Computed values

## TiZrHfN₃ in #44, (010) slab, 6.7 Å film
PBEsol results
workfunction: 2.59 eV

## indium(I) bromide in #63, (010) slab, 12.1 Å film
PBEsol results
theoretical band gap: 1.06 eV
observed: InBr (Cmcm): band gap 2.13 eV (an indirect exciton gap, at 2 K, by wavelength-modulated absorption, on a single crystal)

## cobalt monoboride, (010) film, about 11 Å thick, with C for the outermost B
PBE results
total magnetic moment per atom: 0.06 μB per atom

## tetragonal hafnium oxide, (100) slab, 7.0 Å film
PBE0@PBE results
theoretical band gap: 6.24 eV
observed: HfO2 (phase not stated): band gap 6.0 eV (gate dielectric)

## ZrHfCN in #160, neutral H interstitial (Hᵢ), 28-atom cell
PBEsol results
max. displacement of host atoms: 0.095 Å

## HfZr3O8 in I-42m, neutral O vacancy (next to 1 Hf and 1 Zr), 24-atom cell
PBE results
max. displacement of host atoms: 0.219 Å

## Ni₂SrAs₂ in #139, (101) slab, 7.7 Å film
PBE results
γ_surf: 0.68 J m-2

## Al₂CuRu in #123, (110) slab, 10.7 Å film
LDA results
workfunction: 5.01 eV

## WSTe in #187, substitutional Cl impurity at the S site (Cl_S), 1 in 8
rev-vdW-DF2 results
energy of substitution: 1.38 eV

## zinc germanium arsenide, (110) film, about 8 Å thick, with Bi for the outermost As
PBEsol results
remark: doubtful: the gap is so narrow that the bands may be crossed or inverted
theoretical smallest direct gap: 0.602 eV

## TaNb2Ge6 in C222
PBE+rVV10L results
remark: doubtful: it includes the strain energy of another functional's geometry
alloy formation enthalpy from the P6222 parent compounds TaGe₂ and NbGe₂: -1.184 meV per atom

## NiRuSi₄ in #12, (100) slab, 6.3 Å film
r2SCAN results
remark: doubtful: it includes the strain energy of another functional's geometry
γ_surf: 1.33 J m-2

## ZnMg₆O₇ in #166, substitutional N impurity at the O site (N_O) (site 3 of 4), 14.3% N
PBE results
remark: doubtful: the moment doesn't fit the electron count, so bands are partly filled on this k-mesh
total spin moment ms of the cell: 0.802 μB
largest local magnetic moment (spin contribution): 0.544 μB

## VWHfC₃ in #156, (112̄0) slab, 7.8 Å film
PBE results
DOS within ~0.2 eV of EF: 0.447 states/eV per atom

## W3S4Se2 in Cm, sheet, 2 layers
optB88-vdW results
remark: doubtful
E_vac − E_CBM: 3.69 eV

## ScY₃B₈ in #191
r2SCAN results
E_form: -0.69 eV atom⁻¹